Calculated properties

crystal	symmetry	system	expt.	theory	result
barium hexafluorogermanate (BaGeF6)	R-3	-	BaGeF6 (R-3m): volume = 13.63 Å³/atom (diffraction)	r2SCAN+rVV10	V/N 13 Å³/atom
Be8BCl3F16	Pmm2	(1 1 0) slab	-	r2SCAN	surface formation energy 0.3 J/m^2
Co2SiP5	C2/m	-	-	r2SCAN	V/N 14 Å³/atom
V5B2HSe	I4/mcm	-	-	r2SCAN	shear modulus G 156 GPa; Young's modulus E 382 GPa
Tl2MoO6	C2/c	pH: 7	-	a Pourbaix diagram (r2SCAN, with tabulated energies of ions and oxides)	aqueous decomposition free energy ΔG_pbx at 1.23 V and pH 7 0.06 eV per atom; fraction of non-O, non-H atoms dissolved or released as gas at pH 7 and 1.23 V 33 %; PBR based on oxygen-containing solid products (pH 7, 1.23 V) 0.6
Hf9Ta7N24	R-3	-	-	r2SCAN	K0 257 GPa
Ti3H	P-3m1	-	-	r2SCAN	net magnetic moment μ 0.0 μ_B/atom
titania(B)	C2/m	-	TiO2 (rutile, P42/mnm): mean surface energy = 2.2 J/m² (anhydrous surface)	r2SCAN+U+rVV10	average surface energy γ_avg of the Wulff particle 0.98 J/m^2; area fraction of the dominant facet family in the Wulff shape 33 %; flatness of the Wulff polyhedron 1.07; elongation of the Wulff polyhedron 1.29; sphericity Ψ of the equilibrium particle shape 0.87; formation energy of a 5-nanometer particle -3.187 eV per atom
BaSrCdTe3	Pnma	-	-	r2SCAN+rVV10	K0 34 GPa
K2NaAu	Cmcm	-	-	r2SCAN+rVV10	V/N 40 Å³/atom
BeAl4As4Te	Imm2	-	-	r2SCAN	ΔHf -0.6 eV per atom
Ba4Sb2O9	P63/m	-	-	r2SCAN	ΔHf -2.5 eV per atom
ThAgPO	P4/nmm	-	-	r2SCAN	K0 127 GPa
SrSc3Os2Ge	P4/nmm	-	-	r2SCAN	surface energy γ of the lowest-energy face in its most stable termination 0.44 J/m^2; work function of the most stable termination of the lowest-energy surface 1.85 eV
Cs3SbO4	Pnma	neutral O vacancy	-	r2SCAN+rVV10	change in total supercell magnetisation on introducing a vacancy 0.00 μ_B
Ir3Cu3Ga8	Pm-3m	-	-	r2SCAN	mass density 10.45 g/cm3; energy above the lowest-energy combination of other phases 202 meV per atom; crystal binding energy relative to isolated atoms 4.14 eV per atom; total DOS at the Fermi energy 0.44 per eV per atom
Sr3Ca3Mn5TiO18	P3	-	-	r2SCAN+U	ΔHf -2.7 eV per atom
MoTe3O12	P21	-	-	r2SCAN+rVV10	net magnetic moment μ 0.0 μ_B/atom
V2WC3	Immm	-	-	r2SCAN	net magnetic moment μ 0.0 μ_B/atom
normal spinel magnesium orthotitanate	Fd-3m	-	-	r2SCAN	calculated minimum vertical gap between the valence and conduction bands 5.00 eV
Li2Mg3Ni	P-3m1	-	-	r2SCAN	shear modulus G 26 GPa; Young's modulus E 65 GPa
Al7O2	P-3m1	-	-	r2SCAN+rVV10	average surface energy γ_avg of the Wulff particle 1.18 J/m^2; area fraction of the dominant facet family in the Wulff shape 25 %; flatness of the Wulff polyhedron 1.23; elongation of the Wulff polyhedron 1; sphericity Ψ of the equilibrium particle shape 0.93; formation energy of a 5-nanometer particle -1.021 eV per atom
Ni3Nb7O20	P-1	-	-	r2SCAN	shear modulus G 81 GPa; Young's modulus E 211 GPa
WTcCo2B2	Pmc21	-	-	r2SCAN	V/N 10 Å³/atom
ZnAl2GeN4	Pmn21	-	-	HSE06	net magnetic moment μ 0.0 μ_B/atom
MoZn4In7Sn4P15Cl	P1	-	-	r2SCANh	maximum local moment m_max 1.84 μ_B; μ_0M_s 0.00 T
LiRhZnSn	F-43m	-	-	r2SCAN	net magnetic moment μ 0.0 μ_B/atom
La3Ge5	P-62c	-	-	r2SCAN	ρλ product 40.9 10⁻¹⁶ Ω m²; ρλ along the best axis 30.2 10⁻¹⁶ Ω m²; resistivity times electron mean free path along the axis where the product is largest 137.8 10⁻¹⁶ Ω m²; current spin polarisation (positive for majority spin) 0.00 %
MgIn2SeS3	P41	-	-	HSE06	calculated VBM–CBM gap 1.7 eV
SrB2S4	R-3	-	-	r2SCAN	ΔHf -1.1 eV per atom
La2Si	P-62m	(10-10) surface	-	r2SCAN	surface formation energy 0.8 J/m^2
strontium aluminate (SrAl2O4)	Pnma	-	SrAl2O4 (P21): band gap = 6.5 eV	r2SCAN	calculated VBM–CBM gap 5.2 eV